1. TiGeO₄ (space group #4), superlattice period 2 + 2: PET-OMat-S (machine-learned potential) volume 20 Å³/atom
2. CuHg₂GaSe₂S₂ (space group #8), superlattice period 2 + 2: r²SCAN volume 24 Å³/atom
3. Ru2Co2Cu2AlGa (space group P4mm), 2 + 2 superlattice: HSE06 (remark: doubtful: the cell isn't fully relaxed) volume 13 Å³/atom
4. NbMoNi6 (space group P-6m2), 1 + 1 superlattice: r²SCAN volume 12 Å³/atom
5. ZrPtNiCd (space group #216): MACE-MPA-0 (machine-learned potential) volume 17 Å³/atom
6. CrMnAsP (space group #4), superlattice period 2 + 2: SevenNet-0 (machine-learned potential) volume 13 Å³/atom
7. post-perovskite magnesium metagermanate: rigid-ion Morse (force field) volume 9 Å³/atom; vs lab value: MgGeO3 (C2/c): volume 10.88 Å³/atom (293 K, diffraction)
8. Cu4TiGeSe3S3 (space group Cm), 2 + 2 superlattice: PBEsol volume 19 Å³/atom